Task: estimate the AM05 result for Mg2ZrSnN4 (P2/m).
Answer: theoretical E_g 1.32 eV

Q: What does hybrid DFT (HSE06) give for PbLa2O4 (Fd-3m)?
A: The theoretical E_g is 3.83 eV.

Task: estimate the hybrid DFT (HSE06) result for LaCdPb (P6_3mc, No. 186) (remark: doubtful).
Answer: V/N 28.8 Å³/atom

Q: What does DFT (r2SCAN) give for Zr4NiGa (P4/mcc, No. 124) (pressurized to 9 GPa)?
A: The V/N is 18.1 Å³/atom.

Task: estimate the DFT (r2SCAN) result for hafnium triselenide (P2_1/m, No. 11).
Answer: median photon energy of the optical transitions 4.476 eV

Task: estimate the DFT (r2SCAN) result for InAl4P2As3 (I-4m2, No. 119).
Answer: shear sound speed (polycrystalline) 3.411 km s⁻¹ and Debye temperature Θ_D from the average sound velocity 397.8 K

Q: What does rev-vdW-DF2 give for tritin tetraoxide (P2_1/c, No. 14) (uniaxially strained by -1.5% along [001])?
A: The theoretical E_g is 2.08 eV.
As measured, Sn3O4 (P21/c) has a band gap of 2.61 eV (nanostructure, diffuse reflectance).

Task: estimate the hybrid DFT (HSE06) result for Pb2CdBeS4 (P3m1, No. 156).
Answer: theoretical E_g 1.26 eV

Task: estimate the DFT (r2SCAN) result for VAu4 (C2/m, No. 12) (+2% isotropic strain within the (100) plane).
Answer: V/N 17.2 Å³/atom

Task: estimate the hybrid DFT (HSE06) result for CuBS2 (P2_1, No. 4) (uniaxially strained by +0.75% along [001]).
Answer: theoretical lowest direct bandgap 2.269 eV, elastic strain energy 0.402 meV per atom and uniaxial normal stress (compression negative) 1.142 GPa
In experiments on CuBS2 (I-42d), the optical gap is 3.61 eV (at an unstated temperature, by diffuse reflectance, on a powder).

Task: estimate the MACE-MPA-0 (machine-learned potential) result for CdZn2O3 (P3m1, No. 156).
Answer: V/N 13.8 Å³/atom

Task: estimate the DFT (r2SCAN) result for LaNiCuSi2 (P4/nmm, No. 129) (+0.5% isotropic strain within the (001) plane).
Answer: out-of-plane strain normal to (001) -0.461 %